formula & space group & system & measured & theory & remark & result \\
\hline
MgHgTe2 & #31 & at a pressure of 2 GPa & - & DFT (PBEsol) & - & atomic volume 32.4 A^3/atom \\
Pt3RhCu2Al6 & #107 & - & - & DFT (r2SCAN) & - & lowest optical phonon frequency at Γ (imaginary shown as negative) 53.30 1/cm \\
MgWRh2 & #123 & - & - & TM & - & atomic volume 14.7 A^3/atom \\
Cd2Fe3Si & #166 & under biaxial strain of +0.8% in the (0001) plane & - & hybrid DFT (HSE06) & without LO-TO splitting & highest-frequency Γ mode without LO–TO splitting 396 1/cm \\
hexagonal diamond Si & - & under biaxial strain of -1.5% in the (0001) plane & - & SCC-DFTB (tight binding) & - & lowest optical phonon frequency at Γ (imaginary shown as negative) 124.5 1/cm \\
Sr2OsRuFe2Si4 & #21 & - & - & MACE-MPA-0 (machine-learned potential) & not the ground state & bulk modulus K 75 GPa \\
GeO2 & #46 & - & GeO2 (rutile, P42/mnm): band gap 4.68 eV (10 K, optical absorption) & CAM-B3LYP & - & calculated bandgap 8.86 eV \\
SrWS4 & #88 & - & - & vdW-DF2 & - & electron band mass 0.86 mₑ \\
Al3P2As & #156 & at a pressure of 3 GPa & - & DFT (r2SCAN) & - & ΔV/V0 -3.211 % \\
RbK4CuO2S & #123 & - & - & MS-B86bl & - & ΔEf -0.99 eV/atom \\
VMo & #74 & same cell size and shape as NbMo & - & DFT (r2SCAN) & - & electronic density of states near the Fermi level (within about 0.2 eV) 0.922 states/eV per atom; Fermi velocity averaged over the Fermi surface 3.883 10⁵ m/s; direction-averaged ωp 5.407 eV; directionally averaged resistivity–mean free path product 8.610 10⁻¹⁶ Ω m² \\
HfSiO4 & #141 & - & volume 10.73 Å³/atom (diffraction) & DFT (LDA) & - & atomic volume 10.5 A^3/atom \\
Au2Tl2I3Br5 & #1 & under biaxial strain of +3% in the (001) plane & - & rVV10 & - & atomic volume 36.7 A^3/atom \\
tetragonal YC2 & - & +2% biaxial (001) strain at constant perpendicular cell length & - & HISS & without LO-TO splitting & highest-frequency Γ mode without LO–TO splitting 1780 1/cm \\
1T-PdSe2 & P-3m1 & - & PdSe2 (orthorhombic, Pbca): band gap 0.4 eV (polycrystal, thermal gap, p-type) & HISS & - & calculated bandgap 0.00 eV \\
Ti2Pd2GeSi & #160 & - & - & B3LYP & - & lowest optical phonon frequency at Γ (imaginary shown as negative) 62.54 1/cm \\